Computed values

PET-OMAD-S (machine-learned potential) gives δ-Pd2Al3 [P-3m1] (at 1.5 GPa) an atomic volume of 15.6 Å³ per atom.
r2SCAN meta-GGA gives Fr2NaGaF6 [Fm-3m] an atomic volume of 17.2 Å³ per atom.
PET-OMAD-S+D3(BJ) (machine-learned potential) gives WMoS4 [P-6m2] (-2% uniaxial strain along [11-20]) an atomic volume of 16.2 Å³ per atom.
PET-MAD-S 1.6 (machine-learned potential) predicts that Al3P2Sb [P-4m2] has an atomic volume of 23.2 Å³ per atom.
MS-PBEl gives SrMgAuAg [R3m] an atomic volume of 26.0 Å³ per atom.
GAM predicts that La<sub>2</sub>Zn<sub>2</sub>PSbO<sub>2</sub> [P4mm] (+1.5% uniaxial strain along [100]) has an atomic volume of 20.9 Å³ per atom.
When TiF3 (R-3c) is measured, the volume is 14.53 Å³/atom (diffraction). DFT (PBEsol) predicts that cubic TiF<sub>3</sub> has an atomic volume of 14.8 Å³ per atom.
HSE06+D3(BJ) predicts that Y<sub>4</sub>TeSe<sub>3</sub>At<sub>4</sub> [Cm] has an atomic volume of 33.8 Å³ per atom.
DFT (PBEsol) predicts that MgSbSe<sub>2</sub>I [C2/m] has an atomic volume of 26.9 Å³ per atom.
Experimentally, CB4Cl6O (R3m) has a volume of 22.69 Å³/atom (292 K, diffraction). SevenNet-0+D3(BJ) (machine-learned potential) predicts that CB<sub>4</sub>Cl<sub>6</sub>O [R3m] has an atomic volume of 21.4 Å³ per atom.
r2SCAN meta-GGA predicts that Ge<sub>7</sub>C [Amm2] has an atomic volume of 20.0 Å³ per atom.
As measured, unstrained BN (F-43m) has a volume of 5.91 Å³/atom (diffraction). r2SCAN meta-GGA predicts that BN [F-43m] (-1.2% uniaxial strain along [001]) has an atomic volume of 5.9 Å³ per atom.
PET-OMAD-S (machine-learned potential) predicts that ZnMgPtSb [F-43m] has an atomic volume of 18.0 Å³ per atom.
r2SCAN meta-GGA gives CdZn3S3Te [P3m1] an atomic volume of 23.2 Å³ per atom.
HISS+SOC gives Mg<sub>2</sub>Hg<sub>2</sub>ZnS<sub>5</sub> [R3m] an atomic volume of 23.0 Å³ per atom.
DFT (PBEsol) gives CrNi<sub>5</sub> [P4/mmm] an atomic volume of 10.5 Å³ per atom.
DFT (PBEsol) gives Tl2CdGeS4 [I-42m] an atomic volume of 24.0 Å³ per atom.
HSE06 hybrid DFT predicts that AgCu2AsO4 [I-42m] (remark: doubtful: it relaxed to a cell whose proportions differ from the given one's by over 8%) has an atomic volume of 13.0 Å³ per atom.
When LiO (P63/mmc) is measured, the volume is 8.47 Å³/atom (diffraction). r2SCAN meta-GGA predicts that LiO [Immm] has an atomic volume of 8.4 Å³ per atom.
DFT (PBEsol) predicts that InAlBSb<sub>3</sub> [P3m1] has an atomic volume of 26.9 Å³ per atom.
SevenNet-0 (machine-learned potential) gives CdZnO<sub>2</sub> [I4<sub>1</sub>/amd] an atomic volume of 12.0 Å³ per atom.
r2SCAN meta-GGA gives Ti6CSb2 [P-62m] an atomic volume of 16.2 Å³ per atom.
As measured, SiC (R3m) has a volume of 10.33 Å³/atom (diffraction). Vashishta (force field) predicts that SiC [P3m1] has an atomic volume of 10.3 Å³ per atom.
SCAN+rVV10 predicts that AgSbSn2 [P4/mmm] has an atomic volume of 24.0 Å³ per atom.